formula, space group, system, method, V/N [A^3/atom], experiment
Li6Mg2Sr, No. 71, -, MACE-MPA-0 (machine-learned potential), 25.6, -
CaMgSn2O6, Pmn21, -, rigid-ion Morse (force field), 11.7, -
Mo3Se2S2, No. 12, -, DFT (PBEsol), 17.0, -
ordered Cs0.25K0.75Cl2F, No. 139, -, hybrid DFT (HSE06), 26.8, -
Zr2WTiTe8, C2/m, -4.5% biaxial strain in the (100) plane, rev-vdW-DF2, 26.1, -
Co2Gd2B3C, No. 1, pressurized to 6 GPa, DFT (PBEsol), 12.5, -
tungsten diselenide, No. 187, -, r2SCAN+rVV10, 21.4, WSe2 (P63/mmc): volume 20.26 Å³/atom (diffraction)
LuCaSeS, No. 99, -, DFT (PBEsol), 21.4, -
AlCa3O4F, No. 140, -, DFT (PBEsol), 12.0, -
A15 IrTi3, -, -, MACE-MPA-0 (machine-learned potential), 15.4, volume 15.71 Å³/atom (diffraction)
InCu2Li6, No. 71, -, SevenNet-l3i5 (machine-learned potential), 15.2, -
Bi8AuPt3, No. 148, -, DFT (r2SCAN), 26.5, -
Sr2FeCuO4, C2/m, at 1.5 GPa, DFT (r2SCAN), 14.7, -
AuTa4, No. 69, (001)-plane biaxial strain: +0.8%, DFT (r2SCAN), 18.0, -
Mo5Ge3, No. 140, -, PET-OMat-S (machine-learned potential), 15.3, -
Bi2Cd, No. 164, -, vdW-DF2, 37.3, -
PtSiGe, No. 129, -, DFT (r2SCAN), 17.0, -
Sb2SeO6, No. 68, -, DFT (PBEsol), 13.0, -
Ta2WN3, P3, -4.5% biaxial strain in the (0001) plane, DFT (r2SCAN), 10.6, -
cubic HfO2, Fm-3m, -, HSEsol, 10.6, volume 11.15 Å³/atom (diffraction)
NbHf2TiO8, No. 8, -, DFT (PBEsol), 13.0, -
carbon diselenide, No. 64, -, r2SCAN+D3(BJ), 28.8, -
carbonyl sulfide, No. 160, pressurized to 3 GPa, r2SCAN+rVV10, 16.4, -
ordered PbS0.5Te0.5, No. 122, -, DFT (PBEsol), 40.1, -
barium antimonate, No. 162, -, MACE-MPA-0 (machine-learned potential), 16.4, "volume 15.59 Å³/atom (294 K, diffraction)"
C3H9Br2ISe, No. 15, -, DFT (r2SCAN), 15.8, -
GaInFe6B, No. 174, in the ferromagnetic phase, BEEF-vdW, 12.7, -
C6H6N2O2S, P-1, -, r2SCAN+D3(BJ), 10.2, "volume 10.93 Å³/atom (293 K, diffraction)"
Cd4SSe2Te, Amm2, -, PET-OMAD-S (machine-learned potential), 28.7, -
PtSnHfTe6, No. 156, -, r2SCAN+D3(BJ), 29.4, -
C18H10Cl2Sb2, No. 14, -, rVV10, 13.2, -
W2NbSe2Te4, No. 156, -, r2SCAN+rVV10, 25.2, -